Calculated properties

r²SCAN gives S substituting for Ge in antifluorite Mg2Ge [Fm-3m] (25% S) a unit-cell edge length a of 6.377 angstrom, an average distance from the dopant site to its 8 nearest neighbors of 2.808 angstrom and a change in average atomic volume of 0.503 %.
r²SCAN gives Al substituting for V in A15 V3Au [Pm-3n] (1 in 24) a unit-cell edge length a of 4.845 angstrom, an average distance from the dopant site to its 14 nearest neighbors of 2.836 angstrom and a change in average atomic volume of 0.275 %.
GGA-PBEsol gives Co2Ga2IrMn2Ni [P-4m2] a unit-cell edge length a of 4.095 angstrom and a unit-cell parameter c of 5.738 angstrom.
r²SCAN predicts that Ag3Cu3P2S8 [P1] has a unit-cell edge length a of 6.263 angstrom, a b-axis length of 6.367 angstrom and a unit-cell parameter c of 7.701 angstrom.
GGA-PBEsol gives AlIn7PSb7 [Pm] a unit-cell edge length a of 6.656 angstrom, a b-axis length of 5.575 angstrom, a unit-cell parameter c of 11.03 angstrom and a β angle of the conventional unit cell of 92.44 deg.
r²SCAN gives CeNiZn [P-62m] a unit-cell edge length a of 7.010 angstrom and a unit-cell parameter c of 3.801 angstrom. In the lab, CeNiZn (P-62m) shows a = 7.141, c = 3.888 Å.
GGA-PBEsol gives a thin (001)-oriented layer of Hf2Zn3 intermetallic (roughly 8 angstroms thick) a unit-cell edge length a of 3.152 angstrom, a b-axis length of 25.54 angstrom, an average nearest-neighbor distance of 2.628 angstrom and a thickness between the outermost atoms of 6.614 angstrom.
HSE predicts that Hg replacing Zn in strontium zinc oxide (Sr2ZnO3) [Pnma] (substitution level 1/8) has a unit-cell edge length a of 7.310 angstrom, a b-axis length of 3.486 angstrom, a unit-cell parameter c of 14.00 angstrom, an average distance from the dopant site to its 4 nearest neighbors of 2.230 angstrom and a change in average atomic volume of 1.584 %.
HSE06+D3 gives calcium cadmium iodide (Ca2CdI6) [C2/m] a unit-cell edge length a of 16.27 angstrom, a b-axis length of 4.424 angstrom, a unit-cell parameter c of 10.51 angstrom, a D_calc of 4.334 g cm⁻³, an average nearest-neighbor distance of 3.071 angstrom and a β angle of the conventional unit cell of 104.8 deg.
GGA-PBEsol gives iron cobalt germanide (Fe2CoGe) [F-43m] a unit-cell edge length a of 5.632 angstrom, a D_calc of 9.046 g cm⁻³, an average nearest-neighbor distance of 2.439 angstrom and a Ge–neighbour distance averaged over the 8 closest atoms of 2.439 angstrom. As measured, it has a = 5.78 Å (polycrystal, 295 K, X-ray diffraction).
r²SCAN predicts that TiNbCN [C2/m] has a unit-cell edge length a of 9.785 angstrom, a b-axis length of 4.358 angstrom, a unit-cell parameter c of 8.759 angstrom, a D_calc of 6.633 g cm⁻³, an average nearest-neighbor distance of 2.133 angstrom and a β angle of the conventional unit cell of 116.6 deg.
r²SCAN gives Li replacing Co (6-fold site) in titanium cobalt germanide (Ti4Co7Ge6) [Im-3m] (substitution level 1/14) a unit-cell edge length a of 7.629 angstrom, an average distance from the dopant site to its 6 nearest neighbors of 2.449 angstrom and a change in average atomic volume of 1.445 %.
r2SCAN+rVV10 predicts that Sb replacing Mo (next to 4 S and 2 Se) in Mo3S5Se5Ta2 [P1] (substitution level 1/6) has a unit-cell edge length a of 3.366 angstrom, a b-axis length of 6.608 angstrom, a unit-cell parameter c of 14.57 angstrom, an average distance from the dopant site to its 6 nearest neighbors of 2.624 angstrom and a change in average atomic volume of 3.389 %.
r²SCAN gives Sc replacing Zr (site 3 of 3) in CHf2N7Zr6 [P-1] (substitution level 1/12) a unit-cell edge length a of 3.238 angstrom, a b-axis length of 7.241 angstrom, a unit-cell parameter c of 8.579 angstrom, an average distance from the dopant site to its 6 nearest neighbors of 2.275 angstrom and a change in average atomic volume of -0.371 %.
r²SCAN predicts that Be replacing Ga (site 3 of 4) in As5Ga4In4P3 [P3m1] (substitution level 1/12) has a unit-cell edge length a of 4.066 angstrom, a unit-cell parameter c of 27.13 angstrom, an average distance from the dopant site to its 4 nearest neighbors of 2.319 angstrom and a change in average atomic volume of -1.258 %.
r²SCAN predicts that Se replacing O in beta-lead dioxide [P4_2/mnm] (substitution level 1/16) has a unit-cell edge length a of 5.101 angstrom, a unit-cell parameter c of 3.452 angstrom, an average distance from the dopant site to its 3 nearest neighbors of 2.619 angstrom and a change in average atomic volume of 5.526 %.
r²SCAN gives Sn substituting for P in K2BaMgP2O8 [P-3m1] (1 in 6) a unit-cell edge length a of 5.529 angstrom, a unit-cell parameter c of 7.267 angstrom, an average distance from the dopant site to its 4 nearest neighbors of 1.937 angstrom and a change in average atomic volume of 4.506 %.
GGA-PBEsol predicts that Ga2La6NO [I4/mmm] has a unit-cell edge length a of 7.024 angstrom and a unit-cell parameter c of 9.936 angstrom.
r²SCAN gives D022 VPt3 [I4/mmm] a unit-cell edge length a of 3.861 angstrom and a unit-cell parameter c of 7.904 angstrom. Experimentally, it has a = 3.846, c = 7.796 Å.
r²SCAN gives Bi replacing Ge in tantalum digermanide [P3_212] (substitution level 1/18) a unit-cell edge length a of 5.022 angstrom, a unit-cell parameter c of 6.792 angstrom, an average distance from the dopant site to its 10 nearest neighbors of 2.904 angstrom and a change in average atomic volume of 2.786 %.
GGA-PBEsol gives P substituting for Se (site 2 of 4) in FeSb2Se4 [P-1] (1 in 16) (remark: not the ground state; doubtful) a unit-cell edge length a of 3.861 angstrom, a b-axis length of 6.553 angstrom, a unit-cell parameter c of 13.16 angstrom, a mean dopant–nearest-neighbour distance of 2.218 angstrom and a change in average atomic volume of -3.640 %.
r²SCAN gives Co replacing vanadium (site 1 of 2) in vanadium sesquioxide [Ia-3] (substitution level 1/16) a unit-cell edge length a of 9.357 angstrom, an average distance from the dopant site to its 6 nearest neighbors of 2.073 angstrom and a change in average atomic volume of 0.021 %.
GGA-PBEsol predicts that barium triselenide [Pc] has a unit-cell edge length a of 5.173 angstrom, a b-axis length of 7.771 angstrom and a unit-cell parameter c of 7.937 angstrom.
r²SCAN predicts that Co replacing Al in double perovskite strontium aluminum niobate (substitution level 1/4) has a unit-cell edge length a of 7.780 angstrom, an average distance from the dopant site to its 6 nearest neighbors of 1.914 angstrom and a change in average atomic volume of -0.267 %.
r²SCAN gives barium lead titanium oxide (BaPb2Ti3O9) [Pm] a unit-cell edge length a of 5.743 angstrom, a b-axis length of 3.919 angstrom and a unit-cell parameter c of 8.894 angstrom.
GGA-PBEsol gives BCo6Si2 [P-62m] a unit-cell edge length a of 6.235 angstrom, a unit-cell parameter c of 2.609 angstrom, a D_calc of 7.953 g cm⁻³, an average nearest-neighbor distance of 2.187 angstrom and a Si–neighbour distance averaged over the 11 closest atoms of 2.398 angstrom.
r²SCAN gives AsLaNZn [R3m] a unit-cell edge length a of 3.983 angstrom, a unit-cell parameter c of 18.13 angstrom, a D_calc of 5.864 g cm⁻³, an average nearest-neighbor distance of 2.184 angstrom and a smallest interatomic separation of 1.914 angstrom.
GGA-PBEsol predicts that Mg2La3C [P2/m] has a unit-cell edge length a of 5.340 angstrom, a b-axis length of 3.556 angstrom, a unit-cell parameter c of 8.929 angstrom, a D_calc of 4.898 g cm⁻³, an average nearest-neighbor distance of 2.757 angstrom and a C–neighbour distance averaged over the 6 closest atoms of 2.586 angstrom.
r²SCAN predicts that Ti4C2AsP [P-6m2] has a unit-cell edge length a of 3.203 angstrom and a unit-cell parameter c of 11.65 angstrom.
r²SCAN predicts that Li replacing Zn in lead cadmium zinc selenide (PbCd2ZnSe4) [Cm] (substitution level 1/4) has a unit-cell edge length a of 15.52 angstrom, a b-axis length of 4.314 angstrom, a unit-cell parameter c of 7.964 angstrom, an average distance from the dopant site to its 4 nearest neighbors of 2.560 angstrom and a change in average atomic volume of 0.322 %.
r²SCAN gives Fe replacing In in PtIn2 intermetallic [Fm-3m] (substitution level 1/16) a unit-cell edge length a of 6.374 angstrom, an average distance from the dopant site to its 4 nearest neighbors of 2.668 angstrom and a change in average atomic volume of -1.390 %.
r²SCAN gives Hg replacing Au (next to 2 Au and 8 Cu) in Au5Cu4Al intermetallic [P4/mmm] (substitution level 1/20) a unit-cell edge length a of 3.200 angstrom, a unit-cell parameter c of 14.51 angstrom, an average distance from the dopant site to its 10 nearest neighbors of 2.752 angstrom and a change in average atomic volume of 0.486 %.